Q: What does HSE06 give for MnEu₂H₆ (P3̄m1) (keeping the Eu₂MgH₆ lattice) (remark: doubtful)?
A: The calculated band gap is 1.68 eV.

Q: What does HSE03+SOC give for Cr6AgSe8 (R-3) (on the lattice of Mo6AgSe8)?
A: The calculated band gap is 0.00 eV.

Task: estimate the SevenNet-l3i5 (machine-learned potential) result for Ba2IrAuCd4 (Amm2) (remark: without LO-TO splitting).
Answer: highest Γ-point phonon frequency 130 1/cm

Q: What does PBEsol give for Ga₄V₈BC₃ (R3m) (+1.6% biaxial strain parallel to (0001))?
A: The calculated band gap is 0.00 eV.

Task: estimate the PBEsol result for ZnRu₂Nb (Fm3̄m).
Answer: formation energy from the elements -0.24 eV/atom

Task: estimate the r2SCAN result for MgZnNa4Si2Se8 (Amm2) (at 1 GPa).
Answer: m_e* 0.24 m_0

Task: estimate the HSE06 result for TiHgCu₂S₄ (I4̄2m) (uniaxial strain ε = +0.75% along [100]).
Answer: unit-cell parameter c 10.70 angstrom, ρ 5.120 g/cc, average nearest-neighbour interatomic distance 2.324 angstrom, shortest bond length from Hg to its first coordination sphere 2.556 angstrom, maximum first-shell bond length around mercury 2.556 angstrom and strain averaged over the two transverse directions -0.323 %

Task: estimate the PBEsol result for GaCoRuNb (F4̄3m) (keeping the NbRuCoAl lattice).
Answer: bulk modulus K 230 GPa

Q: What does r2SCAN+D3(BJ) give for PtSeS (P2/m) (P2/m order with 67% unlike pairs)?
A: The formation energy from the elements is -0.47 eV/atom.

Task: estimate the HSE06 result for Zr2Pt2GaBi (I-42d) (-1% biaxial strain in the (110) plane).
Answer: calculated minimum vertical band gap 1.232 eV, reciprocal of the direction-averaged inverse hole effective mass 0.447 m_0, elastic strain energy 3.356 meV/atom and ⟨σ_∥⟩ (tension positive) -2.591 GPa

Task: estimate the HSE06 result for Mn₃V₆TiZr₂ (Immm).
Answer: near-Fermi-level density of states (DOS, window half-width ≈ 0.4 eV) 0.658 states/eV per atom

Q: What does r2SCAN+D4 give for C10H8N2S2 (P21/c) (at 1 GPa)?
A: The calculated band gap is 2.84 eV.

Task: estimate the PET-OMat-S (machine-learned potential) result for YAl5As5Se (P1).
Answer: average volume per atom 19.9 Å³ per atom

Task: estimate the SCAN result for Cs₂SCl₂Br₄ (I4/mmm).
Answer: average volume per atom 32.6 Å³ per atom

Q: What does PBEsol give for TaNbPd6 (P-6m2) (-1% biaxial strain in the (11-20) plane)?
A: The near-Fermi-level density of states (DOS, window half-width ≈ 0.2 eV) is 0.535 states/eV per atom, the elastic strain energy is 3.923 meV/atom and the ⟨σ_∥⟩ (tension positive) is -4.204 GPa.

Task: estimate the HSE06 result for Ga₂CoSr₂O₆ (C2/m).
Answer: largest local spin magnetic moment μ_spin 2.730 Bohr magnetons

Task: estimate the r2SCAN result for Ni₆FeCr (P4/mmm) (remark: doubtful: it includes the strain energy of another functional's geometry).
Answer: formation energy from the elements -0.03 eV/atom

Q: What does r2SCAN give for AgCu2S2O10 (C2/m) (-3% uniaxial strain along [010], other dimensions held)?
A: The optical reflectivity at a wavelength of 589 nm is 12.57 %, the index of refraction at 589 nm is 1.095, the optical constant k at λ = 589 nm is 0.788, the index of refraction at 193 nm is 1.779 and the optical constant k at λ = 193 nm is 0.131.

Q: What does LDA+U give for UCs₂O₂Cl₄ (C2/m) (+2.25% biaxial strain parallel to (001))?
A: The average volume per atom is 27.0 Å³ per atom.
Experimentally, unstrained UCs2O2Cl4 (C2/m) has a volume of 28.58 Å³/atom (100 K, diffraction).

Task: estimate the MACE-MPA-0 (machine-learned potential) result for SnCoCuSe₄ (Imma) (remark: without LO-TO splitting).
Answer: highest Γ-point phonon frequency 246 1/cm

Task: estimate the r2SCAN result for CoCr₅ (Cmmm) (remark: doubtful).
Answer: isotropic aggregate V_P 6.411 km s⁻¹, transverse acoustic velocity v_T in polycrystalline form 4.058 km s⁻¹ and Debye temperature Θ_D from the average sound velocity 574.3 K

Task: estimate the r2SCAN+D3(BJ) result for C₉H₈BrNO₂ (P1̄) (under 8 GPa pressure).
Answer: average volume per atom 7.9 Å³ per atom
When C9H8BrNO2 (P-1) at ambient pressure is measured, the volume is 11.08 Å³/atom (296 K, diffraction).

Q: What does PBEsol give for Bi₉Se₄S₂ (P1̄)?
A: The near-Fermi-level density of states (DOS, window half-width ≈ 0.4 eV) is 0.379 states/eV per atom.

Q: What does PBEsol+DMFT give for GaCoNiV (F4̄3m) (keeping the VIrCoGa lattice)?
A: The calculated band gap is 0.00 eV.